PBE gives rhombohedral CaSc₂ZrO₆ in No. 155 an average electron effective mass of 0.73 m_0. HSE06@PBE predicts that rhombohedral KLiBi₂O₆ in No. 146 has a calculated band-gap energy of 0.92 eV. PBEsol gives monoclinic GeSiO₄ in No. 4 (at 12 GPa) a cell volume per atom of 10.7 Å³/atom. EAM (force field) gives orthorhombic TaMo in No. 65 (+3.6% shear strain between [100] and [010]) a lowest q = 0 optical phonon frequency ν_opt (minus sign if imaginary) of 119.9 cm^-1. PBEsol predicts that monoclinic CoFe₃B₄ in No. 6 (-1.2% biaxial strain in the (010) plane) has a mean density of states in a window of roughly ±0.2 eV centred on EF of 0.723 states/eV per atom, a spin polarization around the Fermi energy of -74.31 % and a maximum local spin moment of 1.179 μB. PBE gives trigonal TiSi₄C₅ in No. 156 a harmonic average of the effective mass of holes over crystal directions of 0.747 m_0. RPBE predicts that monoclinic SnSiGe₂ in No. 8 (Cm order with 44% unlike pairs) has a mean density of states in a window of roughly ±0.4 eV centred on EF of 0.073 states/eV per atom. SevenNet-0 (machine-learned potential) gives trigonal TiNbS₃Se in No. 156 (remark: doubtful: it includes the strain energy of another functional's geometry) a formation energy from the elements of -1.06 eV per atom. SevenNet-0 (machine-learned potential) predicts that trigonal PbGe₇ in No. 156 (+2% uniaxial strain along [0001]) has an E_strained − E_unstrained of 0.959 meV per atom and a uniaxial stress (tension positive) of 0.575 GPa. GFN1-xTB (tight binding) predicts that trigonal W₄S₇Se in No. 156 (-1% biaxial strain in the (0001) plane) has a cell volume per atom of 17.0 Å³/atom. SevenNet-l3i5 (machine-learned potential) predicts that orthorhombic MgZnO₂ in No. 74 has a cell volume per atom of 9.9 Å³/atom. PBEsol predicts that monoclinic Pb₂ZrGeN₄ in No. 8 (-1% biaxial strain in the (100) plane) has a cell volume per atom of 16.0 Å³/atom. PBEsol predicts that orthorhombic MgCrPBr in No. 25 (+4.5% shear strain between [010] and [001]) has a mean density of states in a window of roughly ±0.2 eV centred on EF of 0.405 states/eV per atom, a Fermi velocity averaged over the Fermi surface of 2.766 10⁵ m/s, a spin polarization around the Fermi energy of 100 %, a maximum local spin moment of 3.531 μB, an E_strained − E_unstrained of 1.869 meV per atom and a tangential stress of 0.555 GPa. PBEsol gives orthorhombic CdSn₄SSe₄ in No. 44 a formation energy from the elements of -0.50 eV per atom. PBE+D3(BJ) predicts that rhombohedral NbReS₂Se₂ in No. 160 (at 1 GPa) has a mean density of states in a window of roughly ±0.2 eV centred on EF of 0.550 states/eV per atom. PBE+D3 gives hexagonal CaFCl in No. 194 (+1.5% uniaxial strain along [1-100], other dimensions held) a harmonic average of the effective mass of holes over crystal directions of 1.422 m_0. GFN1-xTB (tight binding) gives 4H-Ge (-2.4% biaxial strain in the (0001) plane) (remark: without LO-TO splitting) a highest-frequency Γ mode without LO–TO splitting of 248 cm^-1. In experiments on unstrained Ge (diamond, Fd-3m), the highest zone-centre phonon is 300.6 cm⁻¹ (Raman). PBE predicts that rhombohedral GaSc₂In₂N₅ in No. 160 has an average electron effective mass of 0.19 m_0. LDA gives marcasite-type RuSb₂ a calculated band-gap energy of 0.00 eV. Experimentally, RuSb2 (Pnnm) has a band gap of 0.3 eV (powder, 300 K, thermal activation of conductivity). PBE gives monoclinic Ti₅SnN₆ in No. 12 a shortest Ti–neighbor distance in the first coordination shell of 2.090 Å and a first-shell Ti bond distance (max.) of 2.312 Å. PBEsol predicts that Zn2SnGeO6 in R3 (+1.5% uniaxial strain along [0001]) has a unit-cell parameter a of 5.142 Å, a unit-cell parameter c of 13.79 Å, a volumetric mass density of 6.598 g/cm^3, a nearest-neighbor distance averaged over all atoms of 1.947 Å, a shortest Ge–neighbor distance in the first coordination shell of 1.898 Å and a first-shell Ge bond distance (max.) of 1.953 Å. PBEsol predicts that TiSi5C6 in P3m1 has a cell volume per atom of 10.7 Å³/atom. PBEsol gives hexagonal Na₅AgTe₃ in No. 189 a calculated direct band gap of 0.670 eV. HSE06@PBE predicts that zinc-blende AlP in F-43m has a calculated direct band gap of 4.186 eV. Experimentally, it has a smallest direct gap of 3.63 eV (zincblende, at zone centre, extrapolated to 0 K).